{"formula": "Ga3AlN2As2", "sg": "Cmm2", "case": "+2% biaxial strain parallel to (001), zero out-of-plane strain", "xc": "MACE-MPA-0 (machine-learned potential)", "remark": "doubtful: it relaxed to a cell whose proportions differ from the given one's by over 8%", "E(ε) − E(0) [meV per atom]": 5.978, "average in-plane stress (tensile positive) [GPa]": 2.809}
{"formula": "rock-salt ZnTe", "sg": "Fm-3m", "xc": "PET-OMat-S (machine-learned potential)", "G_VRH [GPa]": 27.20, "E_VRH [GPa]": 70.33, "elastic constant C11 [GPa]": 103.8, "elastic constant C12 [GPa]": 32.96, "elastic constant C44 [GPa]": 22.78, "ν_H": 0.293, "experiment": "ZnTe (F-43m): shear modulus = 23 GPa (polycrystal, 298 K), Poisson's ratio = 0.3 (isotropic average of measured elastic constants); ZnTe (zincblende, F-43m): Young's modulus = 64 GPa (isotropic polycrystal average)"}
{"formula": "ordered CuS0.6Se0.4", "sg": "R3m", "xc": "PET-OMat-S (machine-learned potential)", "K_0 [GPa]": 79}
{"formula": "MoNbS2Se2", "sg": "P3m1", "xc": "r2SCAN+D3(BJ)-ATM", "remark": "doubtful: it includes the strain energy of another functional's geometry", "formation energy [eV/atom]": -0.99}